PET-MAD-S 1.6+D3(BJ) (machine-learned potential) predicts that orthorhombic Al₃AsSb₂ [Imm2, no. 44] has a volume of 26.8 Å³ per atom. DFT (PBEsol) gives hexagonal RuPdSi [P6̄2m, no. 189] (+2% equibiaxial strain in (0001), other strain components zero) a net magnetic moment of 0.11 μB per atom. DFT (PBE) gives rutile SnO₂ [P4₂/mnm, no. 136] a lowest optical phonon at the zone centre (negative if imaginary) of 80.22 cm⁻¹. DFT (PBEsol) predicts that K5AgSe3 [P-62m] has a lowest optical phonon at the zone centre (negative if imaginary) of 25.33 cm⁻¹. DFT-LDA gives orthorhombic ordered Sc₀.₆In₀.₄N [Immm, no. 71] a volume of 11.4 Å³ per atom. DFT-LDA gives CoCuIn [P3m1] (+0.5% biaxial strain in the (0001) plane) a lattice constant a of 4.215 Å, a lattice constant c of 5.188 Å, a density of 9.876 g/cm³, a mean distance to the nearest neighbour of 2.531 Å, a shortest distance from Co to its first shell of neighbours of 2.545 Å and a longest distance from Co to its first shell of neighbours of 3.013 Å. PBE+D3 predicts that rhombohedral ordered Sn₀.₅Ge₀.₅ [R3m, no. 160] ((0001) in-plane biaxial strain of -1.6%) has a volume of 29.6 Å³ per atom. DFT-LDA gives trigonal HgZn₅S₆ [P3m1, no. 156] (lattice fixed to that of Cd₅HgS₆) a calculated smallest direct gap of 0.386 eV. PBE+D3(BJ) predicts that AlCl3 [C2/m] (-2% biaxial strain in the (001) plane) has a volume of 21.5 Å³ per atom. Experiment gives unstrained AlCl3 (C2/m) a volume of 22.09 Å³/atom (diffraction). r2SCAN meta-GGA predicts that hexagonal MgLi₇ [P6̄m2, no. 187] ((0001) in-plane biaxial strain of +0.8%) has a density of states within about 0.2 eV of the Fermi level of 0.462 states/eV per atom. r2SCAN meta-GGA gives cubic LaB₆ [Pm3̄m, no. 221] (at p = 8 GPa) a density of states within about 0.2 eV of the Fermi level of 0.117 states/eV per atom. DFT (PBE) predicts that monoclinic Co₃Y₂Ge₅ [C2/c, no. 15] has a formation energy of -0.59 eV per atom. PBE+D3(BJ) predicts that GaAlAsSb [Pmm2] has a formation energy of -0.20 eV per atom. DFT (PBE) gives BaFe12B6 [R-3m] a lattice constant a of 9.720 Å and a lattice constant c of 7.526 Å. r2SCAN meta-GGA predicts that rhombohedral Al₂In₅P₅Sb₂ [R3m, no. 160] (lattice fixed to that of In₅Al₂As₅Sb₂) has a mean distance to the nearest neighbour of 2.571 Å and a mean distance from the P site to its 4 nearest neighbours of 2.606 Å. DFT (PBE) predicts that trigonal Al₃GaIn₂N₆ [P3m1, no. 156] (remark: doubtful) has a static dielectric constant of 10.9.